Compound	Symmetry	Case	Theory	Calculated minimum direct energy gap [eV]	experiment
ZrAsBr	-	sheet, +2% biaxial strain in its plane	HSE06	2.707	-
Ge2OF2	C2/m, #12	-1.5% biaxial strain in the (001) plane	HSE06@PBE	4.274	-
MoTe2	-	sheet, +0.5% biaxial strain in its plane	HSE06	1.504	-
LiAuTa2O6	R3	-	PBEsol	1.695	-
Pb2HfSnO6	P4/mmm, #123	-	HSE06@PBE	3.634	-
Ga2AlN3	P3m1, #156	-0.75% biaxial strain in the (0001) plane	HSE06@PBE	3.730	Ga2AlN3 (alloy, P63mc): band gap = 4.09 eV (film, photoluminescence peak)
HfF2Br2	Cmmm, #65	-	HSE06@PBE	4.051	-
GaBP2	P3m1, #156	-	HSE06@PBE	1.859	-
wurtzite AlP	P6_3mc, #186	-	mBJ	3.242	AlP (F-43m): smallest direct gap = 3.55 eV (300 K)
monoclinic HfO2	P21/c	-	revPBE	4.167	smallest direct gap = 5.61 eV (monoclinic, powder, 300 K, diffuse reflectance)
LaYH2O4	Pm, #6	-	PBE	4.164	-
Mg2SSe	P3m1	at 4 GPa	GW (G0W0 from PBE)	4.515	-